Simulation summary

| Compound | Symmetry | Case | Method | VBM depth below vacuum [eV] | observed |
|---|---|---|---|---|---|
| (110) GaP surface | - | 7.7 Å slab | DFT-LDA | 5.46 | ionisation energy 6.01 eV ((110) face) |
| AlB$_{3}$N$_{4}$ | - | ultrathin sheet | HSE06@PBE | 6.41 | - |
| (001) tetragonal In$_{2}$MoO$_{6}$ surface | P4$_{2}$/mnm | 19.3 Å slab | DFT (PBE) | 4.67 | - |
| baddeleyite-type TiO2 | P21/c | (010) surface, 9.7 Å film | RPBE | 3.71 | TiO2 (anatase, I41/amd): ionisation energy 7.3 eV (valence band maximum relative to vacuum) |